HSE06 hybrid DFT gives Br$_5$Pb$_2$Rb (space group I4/mcm) a cell volume per atom of 35 Å³/atom. When Br5Pb2Rb (I4/mcm) is measured, the volume is 32.05 Å³/atom (diffraction).
PET-MAD (a learned potential that was trained on r²SCAN), at its own relaxed structure and not DFT's gives orthorhombic GeS$_2$ (space group Fdd2) a cell volume per atom of 27 Å³/atom. In experiments on it, the volume is 24.82 Å³/atom (diffraction).
OFR2 gives wurtzite GaN a unit-cell parameter a of 3.190 Å and a c-axis length of 5.201 Å. As measured, GaN (P63mc) has a = 3.18, c = 5.166 Å (300 K).
SCAN predicts that olivine S$_4$Tm$_2$Zn has a unit-cell parameter a of 13.267 Å, a b-axis length of 7.715 Å and a c-axis length of 6.236 Å. In experiments on it, a = 13.308, b = 7.769, c = 6.285 Å (diffraction, on the paper's own axes).
revPBE predicts that filled skutterudite Fe₄CeP₁₂ (space group Im3̄) has an elastic stiffness constant C$_{33}$ of 337 GPa, an elastic stiffness constant C$_{44}$ of 124 GPa and an elastic stiffness constant C$_{66}$ of 124 GPa.
optB88-vdW gives beta-Ga2O3 (space group C2/m) a calculated minimum direct energy gap of 2.13 eV. When Ga2O3 (C2/m) is measured, the smallest direct gap is 4.9 eV (β, ARPES).
revPBE predicts that AlZr$_3$ (space group Pm$\bar{3}$m) has a spin moment at the Zr site of 0.00 μB.
OFR2 predicts that hexagonal Si$_3$Ti$_5$ has a shear modulus (isotropic average) of 100 GPa, a polycrystalline Young's modulus E of 246 GPa, an isotropic Poisson's ratio of 0.225, an elastic stiffness constant C$_{11}$ of 300 GPa, an elastic stiffness constant C$_{12}$ of 119 GPa and an elastic stiffness constant C$_{13}$ of 56.2 GPa. Experiment gives Si3Ti5 (P63/mcm) a shear modulus of 96 GPa (single crystal, Hill average of elastic constants measured by resonance), a Young's modulus of 225 GPa (Mn5Si3 type), a Poisson's ratio of 0.22 (hexagonal D88 (Mn5Si3 type), single crystal, derived from measured single-crystal elastic constants), a C11 of 285 GPa (hexagonal Si3Ti5, 298 K), a C12 of 106 GPa (single crystal, rectangular parallelepiped resonance) and a C13 of 53.4 GPa (single crystal, rectangular parallelepiped resonance).
r²SCAN+rVV10 predicts that rock-salt NZr (space group Fm$\bar{3}$m) has a crystal cohesive energy of 7.41 eV atom⁻¹. Experimentally, it has a cohesive energy of 7.52 eV per atom (NaCl type).
BEEF-vdW predicts that HgIn2Se4 (space group I-4) has a formation energy per atom of -0.4 eV atom⁻¹.
rev-vdW-DF2 predicts that α-Bi$_2$Mg$_3$ has a bulk modulus K of 37 GPa. In experiments on it, the bulk modulus is 38.4 GPa (resonant ultrasound spectroscopy).
MS2 gives La$_3$S$_4$ (space group I$\bar{4}$3d) a shear modulus (isotropic average) of 28.2 GPa, a polycrystalline Young's modulus E of 75.9 GPa, an isotropic Poisson's ratio of 0.347, an elastic stiffness constant C$_{11}$ of 115 GPa, an elastic stiffness constant C$_{12}$ of 66.1 GPa and an elastic stiffness constant C$_{13}$ of 66.1 GPa.
HSEsol predicts that half-Heusler BiGdPd has a shear modulus (isotropic average) of 45.9 GPa, a polycrystalline Young's modulus E of 118 GPa, an isotropic Poisson's ratio of 0.286, an elastic stiffness constant C$_{11}$ of 151 GPa, an elastic stiffness constant C$_{12}$ of 62.0 GPa and an elastic stiffness constant C$_{13}$ of 62.0 GPa. Experimentally, it has a Young's modulus of 102 GPa (half-Heusler, polycrystal, spark plasma sintered, PEM).
evGW0 gives orthorhombic Ba$_2$O$_4$Si (based on the r2SCAN crystal structure) a calculated E$_g$ of 7.8 eV.
r²SCAN+D4 gives Heusler InMnNi$_2$ a formation energy per atom of -0.2 eV atom⁻¹. In experiments on it, the formation enthalpy is -97.99 kJ/mol (298 K, direct reaction calorimetry).
HSE06+D3 gives tetragonal Si$_3$V$_5$ a unit-cell parameter a of 9.160 Å and a c-axis length of 4.591 Å. When it is measured, a = 9.429, c = 4.757 Å.
optB86b-vdW predicts that Ti3SiC2 (space group P63/mmc) has a longitudinal sound speed of 9.18 km/s, a shear-wave speed of 5.63 km/s and a Debye temperature of 809 K. As measured, it has a longitudinal speed of sound of 9100 m/s (312 MAX phase), a transverse speed of sound of 5.67 km/s (polycrystal, resonant ultrasound spectroscopy) and a Debye temperature of 784 K (polycrystal, from elastic constants, ultrasonic pulse-echo).
B3LYP gives Ti4Ni2O (space group Fd-3m) a cell volume per atom of 13 Å³/atom. Experiment gives Ti4Ni2O (Fd-3m) a volume of 12.98 Å³/atom (diffraction).
r²SCAN-L predicts that rock-salt NU has a unit-cell parameter a of 4.926 Å. As measured, it has a = 4.89 Å (rocksalt, 300 K).
LAK gives Td-Te$_2$W (remark: the same as without the splitting, since it is a metal in LAK) a frequency of the highest optical mode at Γ with LO–TO splitting of 235 cm⁻¹.
HSE06 hybrid DFT gives EuPd$_2$Si$_2$ (space group I4/mmm) a cell volume per atom of 18 Å³/atom.
HSEsol gives wurtzite InN (space group P63mc) (remark: the highest of several in any direction) a longitudinal-optical (LO) phonon frequency at the Brillouin zone center of 625 cm⁻¹. As measured, it has a zone-centre LO phonon of 596 cm⁻¹ (wurtzite, 300 K, E1).
B3LYP gives FeNdO$_3$ perovskite (remark: 4f levels left out) a calculated minimum direct energy gap of 3.53 eV. When it is measured, the optical gap is 2.06 eV (orthorhombic).
DFT-LDA predicts that rock-salt GdN has a cell volume per atom of 15 Å³/atom. In experiments on it, the volume is 15.62 Å³/atom (diffraction).